First-principles data

Pb3CdSe4 (R-3m) | GFN1-xTB (tight binding) | mean atomic volume 25.7 A^3/atom
ScGaN2 (P2/m) | PBEsol | mean atomic volume 10.4 A^3/atom
NbW6MoPt4 (Pm, monoclinic), +2% biaxial strain in the (010) plane | SevenNet-l3i5 (machine-learned potential) | mean atomic volume 16.4 A^3/atom
Ge2Si5C5 (Cm, monoclinic) | SevenNet-0 (machine-learned potential) | mean atomic volume 14.5 A^3/atom
Ta2NbVO10 (Pm, monoclinic), -2.4% biaxial strain in the (001) plane | PET-OMat-S (machine-learned potential) | mean atomic volume 13.5 A^3/atom
ZrSiO4 (Imm2, orthorhombic) | PBE | mean atomic volume 24.4 A^3/atom [measured: ZrSiO4 (I41/amd): volume = 10.97 Å³/atom (diffraction)]
BiSb (R3m, rhombohedral) | PBE+D3(BJ) | mean atomic volume 32.9 A^3/atom
RuCoNi2Al4 (R-3m), +1.6% biaxial strain in the (0001) plane | PET-OMat-S (machine-learned potential) | mean atomic volume 12.6 A^3/atom
Ca2ScNbO6 (P4/mmm, tetragonal), at 1.5 GPa | MACE-MPA-0 (machine-learned potential) | mean atomic volume 13.2 A^3/atom
SiSn (R-3m) | LDA | mean atomic volume 25.7 A^3/atom
WMoS4 (Cm, monoclinic) | r2SCAN+D3(BJ) | mean atomic volume 17.9 A^3/atom
rock salt ZrN (Fm-3m, cubic) | LDA | mean atomic volume 11.6 A^3/atom [measured: volume = 11.99 Å³/atom (diffraction)]
Cu2GaAl2 (P3m1, trigonal) | MACE-MPA-0 (machine-learned potential) | mean atomic volume 15.0 A^3/atom
Li2Ni3SbO8 (R-3m, rhombohedral) | PBEsol | mean atomic volume 10.1 A^3/atom
TlGaSb2 (P-4m2, tetragonal) | r2SCAN | mean atomic volume 32.9 A^3/atom
Fe3RhN (Pm-3m, cubic) | r2SCAN | mean atomic volume 11.3 A^3/atom
NaGe3P3 (Pmc2_1, orthorhombic), -2% biaxial strain in the (001) plane | PET-OMat-S+D3(BJ) (machine-learned potential) | mean atomic volume 21.2 A^3/atom [measured: unstrained NaGe3P3 (Pmc21): volume = 22.51 Å³/atom (93 K, diffraction)]
RbAuO2 (Cmcm), +1.6% biaxial strain in the (001) plane | PBEsol | mean atomic volume 22.1 A^3/atom [measured: unstrained RbAuO2 (Cmcm): volume = 20.89 Å³/atom (diffraction)]
TiMo3Ge8 (Pm, monoclinic), -1% uniaxial strain along [100] | PBEsol | mean atomic volume 15.6 A^3/atom
NiMn (Amm2, orthorhombic), at 5 GPa | SevenNet-l3i5 (machine-learned potential) | mean atomic volume 10.6 A^3/atom [measured: NiMn (P4/mmm) at ambient pressure: volume = 11.89 Å³/atom (diffraction)]
Al2NP (R3m), -3% biaxial strain in the (0001) plane | PBEsol | mean atomic volume 14.3 A^3/atom
wurtzite SnC, +0.75% biaxial strain in the (0001) plane | PBEsol | mean atomic volume 16.2 A^3/atom
SnPbSeTe (P4/nmm, tetragonal) | rev-vdW-DF2 | mean atomic volume 30.8 A^3/atom
MoW (Cmmm, orthorhombic) | PBE | mean atomic volume 15.9 A^3/atom